Computed values

According to DFT (PBE), the zirconium iron silicide Zr2Fe3Si [P6_3/mmc] has a heat of formation of -0.55 eV per atom.
At the DFT (PBEsol) level, the lead zirconium titanium oxide Pb2ZrTiO6 [Pmm2] shows a heat of formation of -2.48 eV per atom.
According to PET-OMat-S (machine-learned potential), NbPt2Ta3 [Pmc21] has a heat of formation of -0.33 eV per atom.
At the DFT (PBEsol) level, PbGe3 [P63mc] (remark: doubtful: it includes the strain energy of another functional's geometry) shows a heat of formation of 0.21 eV per atom.
According to TPSS, SnGeC14 [P-4m2] (remark: doubtful: it includes the strain energy of another functional's geometry) has a heat of formation of 1.03 eV per atom.
According to DFT-LDA, the tantalum vanadium chromium carbide TaVCrC [P-3m1] has a heat of formation of -0.10 eV per atom.
According to DFT (PBE), the zinc tin cadmium oxide ZnSnCd2O4 [I4mm] (remark: doubtful: it includes the strain energy of another functional's geometry) has a heat of formation of -1.03 eV per atom.
In experiments on Bi2O2Se (I4/mmm), the formation enthalpy is -438 kJ/mol, or -0.907 eV per atom (give or take 0.035, at 298 K, from decomposition pressures). According to SevenNet-0 (machine-learned potential), Bi2O2Se [R-3m] (remark: doubtful: it includes the strain energy of another functional's geometry) has a heat of formation of -0.77 eV per atom.
At the DFT (PBEsol) level, Co2NiCu2 [R3m] shows a heat of formation of 0.03 eV per atom.
At the RPBE level, the W-Ag compound WAg [Pm-3m] shows a heat of formation of 1.20 eV per atom.
At the DFT (PBE) level, the magnesium cadmium zinc oxide MgCdZn4O6 [P2/m] (remark: doubtful: it includes the strain energy of another functional's geometry) shows a heat of formation of -1.42 eV per atom.
According to PET-OMat-S (machine-learned potential), the Mn-Fe-Pt-Pd compound MnFePtPd [Pmmm] (remark: not the ground state) has a heat of formation of -0.20 eV per atom.
According to optB88-vdW, LiCuIBr [P3m1] has a heat of formation of -1.07 eV per atom.
According to DFT (PBEsol), In2AlAsSb2 [I-4m2] has a heat of formation of -0.11 eV per atom.
According to BLYP, PtMn [P4/mmm] (remark: doubtful: it includes the strain energy of another functional's geometry) has a heat of formation of -0.43 eV per atom.
According to MACE-MPA-0 (machine-learned potential), L21 VMn2Al has a heat of formation of -0.35 eV per atom.
According to DFT (PBE), SbBO3 [P2_1/m] has a heat of formation of -1.81 eV per atom.
At the MACE-MPA-0 (machine-learned potential) level, the Mn-Au-Pd-Ni compound Mn2AuPdNi4 [Pmmm] shows a heat of formation of -0.08 eV per atom.
At the DFT (PBEsol) level, the gold palladium antimonide Au3PdSb [P2/m] shows a heat of formation of -0.03 eV per atom.
At the DFT (PBEsol) level, the indium manganese hydride InMnH3 [R3m] shows a heat of formation of 0.20 eV per atom.
According to r2SCAN meta-GGA, the titanium niobium tantalum carbide Ti2NbTa2C5 [Imm2] has a heat of formation of -0.89 eV per atom.
At the r2SCAN meta-GGA level, the indium selenide In6Se7 [P2_1/m] (remark: doubtful: it includes the strain energy of another functional's geometry) shows a heat of formation of -0.63 eV per atom.
At the DFT (PBEsol) level, ZrGeO4 [P-4m2] shows a heat of formation of -2.42 eV per atom.
At the r2SCAN+rVV10 level, the In-Ni-Ag-Cu compound In2NiAg2Cu7 [Pmm2] shows a heat of formation of 0.08 eV per atom.